Simulation summary

RuCoGa₂ (space group Fm3̄m, No. 225) was studied in LDA, where its Voigt-Reuss-Hill Poisson ratio ν_VRH equals 0.309, its speed of sound (longitudinal, polycrystalline) equals 5.849 km s⁻¹, its transverse elastic wave velocity in the polycrystal equals 3.075 km s⁻¹ and its Debye temperature from elastic wave velocities equals 443.9 K.
Within PBEsol, WSiC₂ (space group P3m1, No. 156) is found to have a unit-cell parameter a of 3.091 Å, a lattice parameter c of 22.16 Å, a mass density of 8.546 g/cc and an average nearest-neighbor distance ⟨dNN⟩ of 1.931 Å.
Ti₃V₂N₅ (space group R3̄m, No. 166) was studied in PBEsol (remark: doubtful), where its DOS near EF (about ±0.2 eV) equals 0.499 states/eV per atom.
Within AM05, KAuS (space group Cmcm, No. 63) is found to have a directional harmonic mean hole mass ⟨1/mh*⟩⁻¹ of 0.867 m₀.
Pb₂Sn₂S₃Se (space group Pm, No. 6) was studied in HSE06 (remark: doubtful: the step to a band edge, which was taken from another method's bands, may not hold here), where its calculated bandgap energy equals 0.00 eV.
ZrMnAuIn (space group P4mm, No. 99) (biaxial ε∥ = +3%, (110) plane) was studied in PW91, where its net spin moment equals 0.77 μB/atom.
Within PBEsol, Ta₂MoVC₄ (space group R3̄m, No. 166) is found to have a DOS near EF (about ±0.2 eV) of 0.370 states/eV per atom.
Within PBEsol, lithium gallium diselenide (space group R3m, No. 160) (ordered, space group Pm, 50% unlike pairs) is found to have a calculated bandgap energy of 0.00 eV. Experimentally, LiGaSe2 (Pna21) has a band gap of 3.3 eV (powder, diffuse reflectance).
Al₃AsSb₂ (space group Imm2, No. 44) was studied in PET-MAD-S 1.6+D3(BJ) (machine-learned potential), where its formation enthalpy equals -0.33 eV/atom.
In₂GaAlO₄ (space group P3̄1m, No. 162) was studied in MACE-MPA-0 (machine-learned potential), where its K0 equals 129 GPa.
L10 NiFe (space group P4/mmm, No. 123) was studied in PBEsol, where its formation enthalpy equals -0.06 eV/atom.
Pb₂SnTiO₆ (space group P4mm, No. 99) was studied in PBE+U, where its cell volume per atom equals 14.0 A^3/atom.